Calculated properties

* sc arsenic: DFT (PBE) volume 20.4 Å³/atom; vs expt.: As (R-3m): volume 21.33 Å³/atom (78 K, diffraction)
* TiCrO$_{3}$ (No. 155): DFT (PBE) volume 10.1 Å³/atom
* AlGa$_{5}$Se$_{6}$, two-dimensional (2D) nanosheet, biaxial in-plane strain ε = +1.5%: HSE06@PBE computed band gap 2.36 eV
* ReMoS$_{2}$Te$_{2}$ (No. 156): DFT-LDA density of states within about 0.2 eV of the Fermi level 0.535 states/eV per atom